Calculated properties

Q: What does HSE give for VFeMnGeN (space group Fmmm) (remark: doubtful: the run may have ended in a false, metastable or unconverged electronic or spin state)?
A: The largest atomic spin magnetic moment is 3.658 μ_B.

Task: estimate the GGA-PBEsol result for a neutral gold-on-zirconium antisite in Zr₃RhNiAuZn₃ (space group P3, no. 143) (27-atom cell, chemical potentials of the pure elements).
Answer: energy of formation 1.56 eV

Task: estimate the r²SCAN result for a neutral Y vacancy in Y3Ir2In4 (space group P-6) (27-atom cell, from the pure elements).
Answer: energy of formation 3.60 eV

Q: What does GGA-PBEsol give for a (001)-oriented film of Ba₂PdGa₂ (approximately 11 Å thick, indexed in the unit cell of the ordered structure)?
A: The lattice parameter a is 4.347 Å, the lattice parameter b is 12.34 Å, the average nearest-neighbor distance ⟨d_NN⟩ is 2.845 Å and the z_max − z_min of the atomic positions is 8.314 Å.

Q: What does rVV10 give for Y₃RhAg₂Ga₃ (space group P6̄2m, no. 189) (remark: doubtful: it includes the strain energy of another functional's geometry)?
A: The formation energy is -0.54 eV/atom.

Task: estimate the HSE result for the (112̄0) facet of BaSrNCl (space group R3m, no. 160) (3.9 Å slab).
Answer: γ_surf 0.36 J m-2

Task: estimate the HSE result for a zirconium dopant on a niobium site (next to 4 Nb and 12 V) in Nb₃V₈Mo (space group P3m1, no. 156) (1 of 9 replaced).
Answer: density of states within about 0.4 eV of the Fermi energy 0.606 states/eV per atom

Q: What does GGA-PBEsol give for a neutral nickel-on-magnesium antisite in Mg₆NiO₈ (space group Fm3̄m, no. 225) (30-site supercell)?
A: The total magnetization of the cell is 2 μ_B and the largest atomic spin magnetic moment is 1.551 μ_B.

Q: What does HSE give for Si6C5Ge (space group C222)?
A: The calculated maximum bandgap in the neighbourhood of the Fermi energy is 0.851 eV and the calculated HOMO-LUMO gap is 0.851 eV.

Task: estimate the HSE result for a tin dopant on an arsenic site in Zr₅Pb₃As (space group P6₃/mcm, no. 193) (1 of 4 replaced).
Answer: energy of substitution 1.97 eV

Task: estimate the MACE-MPA-0 (machine-learned potential) result for the (100) facet of Co₃Ga₂Ge₂ (space group Immm, no. 71) (9.7 Å slab).
Answer: γ_surf 1.08 J m-2

Q: What does HSE give for the (001) surface of LaSbO4 (space group C2/c) (8.2 Å film)?
A: The ionisation energy is 6.77 eV.

Q: What does PET-OMat-S (machine-learned potential) give for CoPdNi5 (space group R3m)?
A: The Hill shear modulus is 86.00 GPa, the polycrystalline Young's modulus (Hill) is 225.1 GPa, the C11 is 336.8 GPa, the C12 is 139.5 GPa, the C13 is 114.5 GPa and the C33 is 355.8 GPa.

Q: What does HSE give for the (101̄0) facet of Ba₂Pt₃Zn₆ (space group P6̄2m, no. 189) (6.8 Å slab) (remark: doubtful: it includes the strain energy of another functional's geometry)?
A: The γ_surf is 0.65 J m-2.

Task: estimate the EV93 result for a two-dimensional crystal of BSe (space group P3̄m1, no. 164) (1-layer-thick film).
Answer: ionisation energy 5.28 eV

Q: What does PET-OMAD-S (machine-learned potential) give for LaZn₂GeC (space group Cmcm, no. 63)?
A: The B_0 is 89 GPa.

Q: What does vdW-DF2 give for TiTaCu (space group P4/nmm, no. 129)?
A: The density of states within about 0.4 eV of the Fermi energy is 0.929 states/eV per atom.

Task: estimate the DFT-LDA result for a silicon dopant on a phosphorus site in AgIn₃P₂Se₂ (space group P4̄m2, no. 115) (1 of 8 replaced).
Answer: energy of substitution 1.32 eV

Task: estimate the GGA-PBEsol result for a (010)-oriented film of Cu₂SiS₃ (ca. 11 Å thick, in the ordered crystal's own setting, outermost S sites occupied by Te).
Answer: average nearest-neighbor distance ⟨d_NN⟩ 2.207 Å, z_max − z_min of the atomic positions 10.08 Å and d_NN between a substituted site and the rest of the film 2.482 Å

Task: estimate the HSE result for the (010) facet of Au₃Sn₂Bi (space group P2₁/m, no. 11) (8.4 Å slab).
Answer: E_vac − E_F 4.28 eV

Q: What does MS1 give for the (100) facet of Sc₃Pd₂ (space group P4/mbm, no. 127) (3.6 Å slab)?
A: The E_vac − E_F is 3.46 eV.

Q: What does HSEsol give for Zn substituting for Mn in LaMnSiN (space group P4/nmm) (1 in 8)?
A: The total magnetization of the cell is 18.86 μ_B and the largest atomic spin magnetic moment is 3.485 μ_B.

Q: What does PBEsol+DMFT give for a rhodium dopant on a titanium site in gamma TiAl (1 of 16 replaced)?
A: The largest screened d-shell local moment in the paramagnetic phase is 0.445 μ_B and the largest instantaneous d-shell magnetic moment is 1.680 μ_B.

Task: estimate the r²SCAN result for a gold dopant on an indium site (site 2 of 2) in In₃Te₄ (space group R3̄m, no. 166) (1 of 12 replaced) (remark: doubtful).
Answer: density of states within about 0.4 eV of the Fermi energy 0.292 states/eV per atom

Task: estimate the PET-OMat-S (machine-learned potential) result for NiSn₃ (space group P6₃/m, no. 176).
Answer: volume per atom 22.8 Å3/atom

As measured, ScP (Fm-3m) has a = 5.312 Å (X-ray diffraction).
Task: estimate the r²SCAN result for rock-salt ScP.
Answer: lattice parameter a 5.318 Å

Task: estimate the GGA-PBEsol result for the (001) facet of Sr₄Ag (space group I4/m, no. 87) (6.0 Å slab).
Answer: E_vac − E_F 2.79 eV

Task: estimate the GGA-PBEsol result for FeOs₂RuAl₈ (space group Pm, no. 6).
Answer: density of states within about 0.4 eV of the Fermi energy 0.362 states/eV per atom, spin polarization ratio near the Fermi energy 14.78 %, largest atomic spin magnetic moment 0.647 μ_B and E_mix (ref. OsRuAl₄ and FeOsAl₄, both Pmc21) -0.823 meV atom⁻¹

Task: estimate the GGA-PBEsol result for a neutral chromium-site vacancy in Hf₂CrMn₃ (space group R3̄m, no. 166) (24-site supercell).
Answer: density of states within about 0.4 eV of the Fermi energy 1.188 states/eV per atom, spin polarization ratio near the Fermi energy 10.85 %, total magnetization of the cell 3.941 μ_B and largest atomic spin magnetic moment 0.508 μ_B

Q: What does DFT-LDA give for the (100) facet of Ru₃RhAl₄ (space group I4/mmm, no. 139) (6.3 Å slab)?
A: The E_vac − E_F is 4.88 eV.

Q: What does MACE-MPA-0 (machine-learned potential) give for thortveitite-type In₂Ge₂O₇?
A: The formation energy is -1.79 eV/atom.

Task: estimate the r²SCAN result for Zr2SiGeO8 (space group I-4m2).
Answer: C44 97.79 GPa, polycrystalline Poisson's ratio ν (Hill average) 0.305, v_L (polycrystal) 8.368 km s⁻¹, transverse sound velocity v_t of the polycrystalline aggregate 4.429 km s⁻¹ and Debye temperature from elastic constants 655.1 K